GGA-PBEsol predicts that B4 Fe3 Mn1 in #6 has an energy of formation of -0.46 eV/atom.

When VN (face centred cubic, Fm-3m) is measured, the formation enthalpy is -218 kJ/mol. SevenNet-0 (machine-learned potential) predicts that WC-type vanadium mononitride in #187 has an energy of formation of -1.10 eV/atom.

In the lab, ZrTiO4 (orthorhombic alpha-PbO2 type, disordered, Pbcn) shows a formation enthalpy of -2015 kJ/mol (powder, 298 K, oxide-melt solution calorimetry with tabulated oxide enthalpies). GGA-PBE predicts that ordered Zr0.5Ti0.5O2 in #11 (remark: doubtful: it includes the strain energy of another functional's geometry) has an energy of formation of -3.16 eV/atom.

When WN (δ, WC-type, P-6m2) is measured, the formation enthalpy is -24.5 kJ/mol (298 K). GGA-PBEsol predicts that tungsten mononitride in #186 has an energy of formation of -0.21 eV/atom.

r²SCAN predicts that ordered Hf0.5Ti0.5Si2 in #38 (remark: doubtful: it includes the strain energy of another functional's geometry) has an energy of formation of -0.54 eV/atom.

GGA-PBEsol predicts that Ag5 Hf1 Sn2 in #25 has an energy of formation of -0.04 eV/atom.

PBE+U gives BaCa2V6O15 in P1 an energy of formation of -2.74 eV/atom.

GGA-PBE predicts that Sn4CGe3 in Amm2 has an energy of formation of 0.41 eV/atom.

PET-OMat-S (machine-learned potential) predicts that Mo1 N2 Ti1 in #123 has an energy of formation of -0.94 eV/atom.

WC predicts that tungsten trisulphide in #221 has an energy of formation of -0.05 eV/atom.

LDA predicts that Ni3Cu3Sn2 in R-3m (remark: doubtful: it includes the strain energy of another functional's geometry) has an energy of formation of -0.04 eV/atom.

SevenNet-0 (machine-learned potential) predicts that C5 Ge1 Sn6 in #156 (remark: doubtful: it includes the strain energy of another functional's geometry) has an energy of formation of 0.75 eV/atom.